## Ge2O6Zr (P-31m, No. 162), [11-20]–[0001] shear strain: +6.75%
MACE-MPA-0 (machine-learned potential) results
strain-induced change in total energy: 19.61 meV/atom
shear component of the stress tensor: 8.614 GPa

## Hf2RhAu3 (P4mm)
r2SCAN+rVV10 results
D(E) averaged from about 0.2 eV below to about 0.2 eV above EF: 0.415 states/eV per atom

## BaO8Sb2Zr (P-3m1, No. 164)
SevenNet-l3i5 (machine-learned potential) results
lowest zone-center optical phonon frequency (negative if imaginary): -63.09 cm⁻¹

## Cs2HgSe (Fm-3m)
r2SCAN results
electron band mass: 0.33 m₀

## BiBrSe (P21/m, No. 11), lattice parameters set to BiTeBr values
evGW0@r2SCAN results
calculated E_gap: 2.4 eV
observed: unstrained BiBrSe (Pnma): optical gap = 1.54 eV (light polarised E perpendicular to c)

## AgIn4LaMg (P4/mmm, No. 123)
r2SCAN results
calculated E_gap: 0.0 eV

## MnP2RhSr (I-4m2, No. 119)
PBEsol results
D(E) averaged from about 0.2 eV below to about 0.2 eV above EF: 0.474 states/eV per atom
shear modulus (VRH average): 56.68 GPa
E_VRH: 140.7 GPa
C11: 226.1 GPa
C12: 81.66 GPa
C13: 58.56 GPa

## CuGe2PdSr (I-4m2, No. 119)
PET-OMAD-S (machine-learned potential) results
atomic volume: 19 A^3/atom

## GeO8Sn3 (Immm, No. 71)
optB88-vdW results
atomic volume: 12 A^3/atom

## CrCu2Pd (P4/mmm)
HSE06 results
D(E) averaged from about 0.2 eV below to about 0.2 eV above EF: 0.275 states/eV per atom
spin polarization near EF: 35.99 %
shear modulus (VRH average): 48.40 GPa
E_VRH: 128.2 GPa
C11: 159.2 GPa
C12: 98.14 GPa

## Ag2ScGaSSe3 (P1)
PBEsol results
atomic volume: 24 A^3/atom

## Cu4SSe3Sn2Te2 (P1, No. 1)
r2SCAN results
shear modulus (VRH average): 23.94 GPa
E_VRH: 63.23 GPa
Poisson's ratio (Hill): 0.321
polycrystalline longitudinal sound velocity: 3.966 km s⁻¹
polycrystalline shear wave velocity: 2.037 km s⁻¹
Debye temperature derived from elastic moduli: 234.3 K

## Mn6N (P-31m, No. 162), +1.6% equibiaxial strain in (0001), other strain components zero
PBEsol+DMFT results
largest long-lived d-shell local moment in the paramagnetic state: 0.722 Bohr magnetons
instantaneous d-shell moment (maximum over sites): 2.228 Bohr magnetons
effective mass enhancement: 1.930

## Co2TaSi2 (I4/mmm)
OFR2 results
atomic volume: 12 A^3/atom

## VPd2Au (P4/mmm)
HSE06 results
D(E) averaged from about 0.2 eV below to about 0.2 eV above EF: 0.696 states/eV per atom
average Fermi velocity: 4.663 10⁵ m/s

## GeMg4Mn4Si2Sn (I4mm, No. 107)
PET-OMat-S (machine-learned potential) results
formation energy per atom: -0.2 eV atom⁻¹

## Nb2S8TaZr (P3m1, No. 156)
r2SCAN+D3(BJ) results
atomic volume: 20 A^3/atom

## W (Im-3m), +0.5% uniaxial strain along [111]
optB86b-vdW results
atomic volume: 16 A^3/atom
observed: unstrained W (Im-3m): volume = 15.85 Å³/atom (298 K, diffraction)

## Cs2K2CdP2 (R-3m)
PBEsol results
electron band mass: 0.30 m₀

## Sc2CrMn2Fe (C2/m)
r2SCAN results
remark: doubtful
formation energy per atom: -0.1 eV atom⁻¹

## Zr4AgAl3 (I4/mmm)
PBEsol results
atomic volume: 19 A^3/atom

## GaSnZn5 (P4/mmm, No. 123)
LDA results
D(E) averaged from about 0.2 eV below to about 0.2 eV above EF: 0.332 states/eV per atom

## HfN2OTi (I4mm, No. 107)
PET-OMAD-S (machine-learned potential) results
atomic volume: 15 A^3/atom

## AlN7Sc6 (R-3, No. 148)
PBEsol results
C44: 153.1 GPa
Poisson's ratio (Hill): 0.201
polycrystalline longitudinal sound velocity: 9.966 km s⁻¹
polycrystalline shear wave velocity: 6.096 km s⁻¹
Debye temperature derived from elastic moduli: 907.2 K

## CdHg4Te5 (I-4, No. 82)
PBEsol results
atomic volume: 34 A^3/atom

## IrRu2Sc3 (P4/mmm, No. 123)
SevenNet-0 (machine-learned potential) results
atomic volume: 17 A^3/atom

## AgCu5 (P4/mmm)
r2SCAN results
atomic volume: 12 A^3/atom

## Al3CeCu (Fmm2, No. 42)
HISS results
remark: doubtful
atomic volume: 19 A^3/atom

## ISbSe (P3m1, No. 156)
MGGAC results
calculated minimum direct energy gap: 1.586 eV

## CdIn2O6Sn (R3, No. 146), +3% [1-100] uniaxial strain
r2SCAN+D3(BJ) results
total (electronic + ionic) dielectric constant: 12

## AsLaO3 (R3m, No. 160)
PBEsol results
C33: 33.65 GPa
C44: 12.37 GPa
Poisson's ratio (Hill): 0.389
polycrystalline longitudinal sound velocity: 3.955 km s⁻¹
polycrystalline shear wave velocity: 1.685 km s⁻¹
Debye temperature derived from elastic moduli: 209.2 K

## AuCuIn4 (P4/mmm, No. 123)
r2SCAN+SOC results
atomic volume: 22 A^3/atom